PBE gives a 2D sheet of BiSb3S6 (+2% in-plane uniaxial strain perpendicular to the shortest lattice vector, other dimensions fixed) a m_e* of 0.52 m_0.

PBEsol predicts that Zn2InGaO5 [P63/mmc, hexagonal] ((0001) plane strained biaxially by +1.5%) has a m_e* of 0.18 m_0. In the lab, unstrained Zn2InGaO5 (P63/mmc) shows an electron mass of 0.2 m_e (Seebeck coefficient against carrier density).

LAK predicts that Ga4TeSeS2 [P3m1, trigonal] (remark: doubtful) has a m_e* of 0.19 m_0.

PBE predicts that ordered Sc0.5Al0.5N [R-3m, rhombohedral] has a m_e* of 0.37 m_0.